First-principles data

VNi in P21/m, +1.6% uniaxial strain along [010]; HSE12s (remark: without LO-TO splitting); highest Γ-point phonon frequency: 293 cm-1
cubic Ba<sub>3</sub>MgO in Pm-3m, cubic; DFT (PBEsol) (remark: without LO-TO splitting); highest Γ-point phonon frequency: 138 cm-1
trigonal CdZn<sub>5</sub>S<sub>5</sub>Se in P3m1, trigonal; PET-OMAD-S (machine-learned potential) (remark: without LO-TO splitting); highest Γ-point phonon frequency: 346 cm-1
2H-WSe2 in P63/mmc, +2.4% shear strain between [11-20] and [1-100]; HSE06+D3 (remark: without LO-TO splitting); highest Γ-point phonon frequency: 323 cm-1 [experiment: unstrained WSe2 (P63/mmc): highest zone-centre phonon = 310 cm⁻¹ (resonant Raman scattering)]
KBaYWO6 in F-43m; PET-OMAD-S (machine-learned potential) (remark: without LO-TO splitting); highest Γ-point phonon frequency: 850 cm-1
tetragonal BeZn<sub>4</sub>S<sub>5</sub> in I-4m2, tetragonal; r2SCAN meta-GGA (remark: without LO-TO splitting); highest Γ-point phonon frequency: 563 cm-1
orthorhombic LaNi<sub>2</sub>PC in Cmcm, orthorhombic, on the lattice of LaNi2PN; r2SCAN meta-GGA (remark: without LO-TO splitting); highest Γ-point phonon frequency: 544 cm-1
rhombohedral potassium azide in R-3m, rhombohedral; DFT (PBEsol) (remark: without LO-TO splitting); highest Γ-point phonon frequency: 2171 cm-1 [experiment: KN3 (I4/mcm): highest zone-centre phonon = 2002 cm⁻¹ (infrared)]